molybdenum ditelluride, two-dimensional (2D) nanosheet, uniaxial strain of +4.8% parallel to the shortest primitive vector, no Poisson relaxation | PBE0@PBE | calculated bandgap 2.17 eV
hexagonal AlBP2 (P-6m2) | GW (G0W0@PBEsol) | calculated bandgap 1.45 eV
monoclinic CdPb3Se4 (C2/m) | rSCAN | calculated bandgap 1.06 eV
rhombohedral GaInPAs (R3m), at the lattice parameters of InGaPSb | PBE+D3(BJ) | calculated bandgap 0.00 eV
Fe3Co (R-3m), +1% uniaxial strain along [11-20], other dimensions held | DFT-PBE | calculated bandgap 0.00 eV
orthorhombic Cd3PBi (Cmme), at p = 1 GPa | DFT-PBEsol | calculated bandgap 0.00 eV
MoWO6, two-dimensional (2D) nanosheet, biaxially strained in plane by +1.5% | HSE06@PBE | calculated bandgap 3.34 eV
TlBiS2 (R-3m) | PBE0@PBE | calculated bandgap 1.41 eV; vs measured: band gap 0.4 eV
trigonal MoWS2Se2 (P3m1), uniaxial strain ∥ [11-20]: -1% | PBE+D3(BJ) | calculated bandgap 0.73 eV; vs measured: MoWS2Se2 (alloy, P63/mmc): optical gap 1.74 eV (nanostructure, UV-Vis absorbance)
cubic gallium phosphide, +2% (110) biaxial strain, out-of-plane dimension fixed | PBEsol0 | calculated bandgap 2.73 eV; vs measured: unstrained GaP (zincblende, F-43m): band gap 2.25 eV (indirect)
Li2PbNb2O7 (I4/mmm) | DFT-PBE | calculated bandgap 1.64 eV
CdGeO3 (R-3c), +2% biaxial strain in the (0001) plane | HSE06@PBE | calculated bandgap 2.36 eV
cubic HfO2 (Fm-3m) | GW (G0W0@PBE) | calculated bandgap 5.21 eV; vs measured: HfO2 (monoclinic, P21/c): band gap 5.7 eV
rhombohedral InSc2YN4 (R3m) | mBJ | calculated bandgap 1.70 eV
monoclinic ZrLa2CaO6 (P21/c) | DFT-PBEsol | calculated bandgap 3.11 eV
monoclinic Al4GaScN6 (Cm) | hybrid DFT (HSE06) | calculated bandgap 4.79 eV
hexagonal NbSTe (P-6m2) | HSEsol | calculated bandgap 0.00 eV
orthorhombic Zr2SrBaO6 (Pmm2) | HSE06@PBE | calculated bandgap 5.14 eV
hexagonal MoW3Se8 (P-6m2) | DFT-PBE | calculated bandgap 0.92 eV
SnZnO2 (P4mm) | PBE0 | calculated bandgap 3.10 eV
rhombohedral Al3Ga4Sb7 (R3m) | DFT (LDA) | calculated bandgap 0.47 eV
ilmenite-type lithium niobate (R-3) | HSE06@PBE | calculated bandgap 5.88 eV; vs measured: LiNbO3 (trigonal, R3c): band gap 4.0 eV
orthorhombic Ge7Si (Amm2) | hybrid DFT (HSE06) | calculated bandgap 0.53 eV
monoclinic NiPdPt2Fe2 (Cm) | DFT (LDA) | calculated bandgap 0.00 eV